formula  symmetry  system  functional  remark  result  measured
B19 WIr  -  -  DFT-PBEsol  -  atomic volume 15 Å^3/atom  volume = 14.78 Å³/atom (diffraction)
rhombohedral Cd8S6SeTe  #160  -1% uniaxial strain along [0001]  r²SCAN50  -  atomic volume 26 Å^3/atom  -
cubic HfNiCuIn  #216  -  DFT-PBEsol  -  frequency of the lowest Γ-point optical mode (negative values denote imaginary frequencies) 131.6 cm^-1  -
cubic Zn3Te2Cl2  #199  -  DFT (r2SCAN)  -  atomic volume 26 Å^3/atom  -
trigonal InB3P2Sb2  #156  -  r²SCAN+D3(BJ)-ATM  -  calculated band gap 0.0 eV  -
cubic double perovskite Sr2AlNbO6  -  +1.5% uniaxial strain along [111]  M08-HX  -  calculated band gap 7.6 eV  -
cubic BaIn2  #227  -  hybrid DFT (HSE06)  doubtful: it includes the strain energy of another functional's geometry  enthalpy of formation -0.5 eV atom⁻¹  -
CsZnTlH4  I4mm  -  DFT (r2SCAN)  -  atomic volume 17 Å^3/atom  -
Zr2MoAu  Fm-3m  +1% biaxial strain in the (001) plane  DFT-PBEsol  -  atomic volume 19 Å^3/atom  -
spinel Fe2PbO4  -  -  MS2  not the ground state  calculated band gap 0.0 eV  -
KAg3HfSe4  P-43m  -  DFT (r2SCAN)  -  atomic volume 30 Å^3/atom  -
trigonal SnGeSi  #164  +3.6% shear strain between [11-20] and [1-100]  DFT (r2SCAN)  -  frequency of the lowest Γ-point optical mode (negative values denote imaginary frequencies) 43.50 cm^-1  -
LaRuGe  P4/nmm  -  PET-OMat-S (machine-learned potential)  -  enthalpy of formation -0.7 eV atom⁻¹  -
hexagonal LuIr  #194  -  DFT-PBEsol  -  Debye temperature derived from elastic moduli 212.1 K  LuIr (cubic, CsCl type, Pm-3m): Debye temperature = 254.7 K (calorimetric, relaxation calorimetry)
cubic Zr3Ga  #223  on the lattice of Ti3Ga  MS2  -  electronic density of states near the Fermi level (within about 0.2 eV) 0.998 states/eV per atom  -
rhombohedral MnMo4  #166  -  hybrid DFT (HSE06)  not the ground state; doubtful  atomic volume 15 Å^3/atom  -